First-principles data

## C40 chromium disilicide (#180), at 3 GPa
HSE06 hybrid DFT results
theoretical smallest direct gap: 1.489 eV
experimental value: CrSi2 (P6222) at ambient pressure: smallest direct gap = 0.67 eV (optical absorption)

## 1T-HfSe2 (P-3m1)
GW (G0W0@PBE) results
theoretical smallest direct gap: 2.210 eV
experimental value: smallest direct gap = 2.02 eV (1T, reflectivity)

## HfGeSi2O8 (#12)
r2SCAN meta-GGA results
theoretical smallest direct gap: 4.115 eV

## silver tantalate (#15)
RPBE results
theoretical smallest direct gap: 2.338 eV

## Si5Ge3 (P-43m), +2.4% biaxial strain in the (111) plane, other dimensions held
GFN1-xTB (tight binding) results
theoretical smallest direct gap: 0.259 eV

## zirconium germanate (#119)
DFT-LDA results
theoretical smallest direct gap: 3.512 eV

## zinc metasilicate (#12)
DFT (PBE) results
theoretical smallest direct gap: 2.637 eV

## Zn5CdMg2O8 (#8), +1% biaxial strain in the (001) plane
HSE06 hybrid DFT results
theoretical smallest direct gap: 2.471 eV

## In3GaP2As2 (Cm), +2% biaxial strain in the (001) plane
PBE0 results
remark: doubtful: the step to a band edge, which was taken from another method's bands, may not hold here
theoretical smallest direct gap: 0.838 eV

## TiS2 (P-3m1), +1.2% biaxial strain in the (0001) plane
r2SCAN+rVV10 results
theoretical smallest direct gap: 0.646 eV

## Ge5SiN8 (F-43m), +3% biaxial strain in the (111) plane, other dimensions held
HSE06@PBE results
theoretical smallest direct gap: 2.494 eV

## ordered Si0.375Ge0.625 (#25), -0.75% biaxial strain in the (100) plane
HSE06 hybrid DFT results
theoretical smallest direct gap: 1.127 eV